PBEsol predicts that Ag2CaO4 in I41/a has a calculated electronic band gap of 1.10 eV.
r2SCAN predicts that Ga4AlP2BiSb2 in Cm has an average bond length from Sb to its 4 closest atoms of 2.627 Å and an average bond length from Bi to its 4 closest atoms of 2.691 Å.
DSH gives Zn2SnBe2Te5 in Imm2, no. 44 a calculated minimum direct band gap of 1.540 eV.
MACE-MPA-0 (machine-learned potential) predicts that IrSb in P63/mmc (+1.2% uniaxial strain along [1-100]) has a lowest q = 0 optical phonon frequency ν_opt (minus sign if imaginary) of 75.61 cm^-1.
HSE06+BSE gives WO2F2 in Pmc21, no. 26 an EB of the lowest-lying direct exciton of 1.927 eV and a real part of the complex refractive index at 589 nm with excitonic effects of 1.795.
mBEEF predicts that HfNb2WO10 in P4mm has a CBM effective mass of 0.91 m_0.
HSE06 gives InNiRhSc in F-43m, no. 216 a calculated electronic band gap of 0.00 eV.
LDA gives VMo2 in C2/m (remark: doubtful: it includes the strain energy of another functional's geometry) a formation energy per atom of -0.10 eV atom⁻¹.
r2SCAN+rVV10 predicts that Sn2HfS2Se4 in P3m1, no. 156 has a formation energy per atom of -0.86 eV atom⁻¹.
r2SCAN+D3(BJ) predicts that BrF5 in Cmc21, no. 36 has a lowest q = 0 optical phonon frequency ν_opt (minus sign if imaginary) of -33.03 cm^-1.
BLYP predicts that Ti2Cu2C in R-3m has an electronic DOS in a window of about ±0.2 eV centered on the Fermi energy of 0.613 states/eV per atom.
r2SCAN predicts that SrSnSb2O8 in C2/m has a CBM effective mass of 0.38 m_0.
PET-OMAD-S (machine-learned potential) predicts that ZnInCd3 in Cm (remark: without LO-TO splitting) has an ω_max(Γ) of 188 cm^-1.
r2SCAN predicts that MgB2GeN4 in I-42m, no. 121 has a crystallographic density Dx of 4.281 g/cc, a mean nearest-neighbor separation of 1.713 Å, a unit-cell parameter a of 4.014 Å, a unit cell dimension c of 8.406 Å and a mean bond length between the B site and its 4 nearest neighbours of 1.651 Å.
HSE06 gives FeCu2Ga4 in I4/mmm (-2% biaxial strain in the (100) plane) an atomic volume of 13.7 A^3/atom.
PET-OMAD-S (machine-learned potential) gives Pd2PtMg in P4/mmm, no. 123 an elastic constant C44 of 97.73 GPa, a VRH Poisson's ratio of 0.342, a longitudinal wave speed cL in a polycrystal of 4.564 km/s, a polycrystalline transverse sound velocity of 2.239 km/s and a Debye temperature from elastic wave velocities of 304.3 K.
PBEsol gives SnCsF2Br in Cm, no. 8 a static dielectric constant of 13.1.
PET-MAD-S 1.6 (machine-learned potential) gives Pd2Na in Fd-3m, no. 227 (remark: without LO-TO splitting) an ω_max(Γ) of 289 cm^-1.
r2SCAN gives ordered Sc0.5Ga0.5N in P4/nmm, no. 129 an atomic volume of 10.6 A^3/atom.
HSE06 gives Ta2SiC in R-3m, no. 166 (lattice fixed to that of Ta2GaC) an electronic DOS in a window of about ±0.2 eV centered on the Fermi energy of 0.537 states/eV per atom and a mean carrier speed at the Fermi energy of 5.957 10⁵ m/s.
r2SCAN gives ZnRh2Cu in I-4m2, no. 119 an electronic DOS in a window of about ±0.2 eV centered on the Fermi energy of 0.687 states/eV per atom, a mean carrier speed at the Fermi energy of 2.677 10⁵ m/s, a spin polarization ratio near the Fermi energy of -22.71 %, a maximum spin magnetic moment on a single atom of 0.546 Bohr magnetons, a Drude ħω_p (c-axis component) of 2.960 eV and a directionally averaged resistivity–mean free path product of 15.37 10⁻¹⁶ Ω m².
LDA gives β-Ge3N4 a calculated electronic band gap of 2.24 eV.
r2SCAN gives MoCuNi2 in I-4m2 a ρ0λ within the basal plane of 7.641 10⁻¹⁶ Ω m² and a ρλ product along [001] of 27.13 10⁻¹⁶ Ω m².
HISS predicts that AlZr2 in I4/mcm, no. 140 (remark: without LO-TO splitting) has an ω_max(Γ) of 376 cm^-1.
PET-OMAD-S (machine-learned potential) predicts that SnRhTiLi in F-43m, no. 216 (remark: without LO-TO splitting) has an ω_max(Γ) of 403 cm^-1.
PBEsol+D3(BJ) gives Mg4KSb3 in P4/mmm, no. 123 a calculated minimum direct band gap of 0.710 eV.
r2SCAN predicts that TaLaO4 in C2/c, no. 15 has a unit-cell parameter a of 7.249 Å, a length of lattice vector b of 11.48 Å, a unit cell dimension c of 5.153 Å, a crystallographic density Dx of 7.687 g/cc, a mean nearest-neighbor separation of 1.983 Å and a cell angle beta (conventional cell) of 129.3 degrees.
PBEsol predicts that Y3ScAu4 in P4/mmm has a bulk modulus B0 of 101 GPa.
BEEF-vdW gives PtZn2Si in P63/mmc an atomic volume of 15.7 A^3/atom.
rSCAN predicts that CuO in P42/mmc (-1.6% uniaxial strain along [100]) has a calculated electronic band gap of 0.00 eV.
HSE06 predicts that CoCaOS in Cmc21, no. 36 has a maximum spin magnetic moment on a single atom of 2.443 Bohr magnetons. Experiment gives CoCaOS (P63mc) an ordered moment of 2.72 μB (for Co, 8 K, neutron powder diffraction).
SevenNet-l3i5+D3(BJ) (machine-learned potential) gives ordered InP0.2As0.8 in I-4m2, no. 119 ((001)-plane biaxial strain: +1.2%) an E_strained − E_unstrained of 1.773 meV atom⁻¹ and a half-trace of the in-plane stress tensor (compression negative) of 0.843 GPa.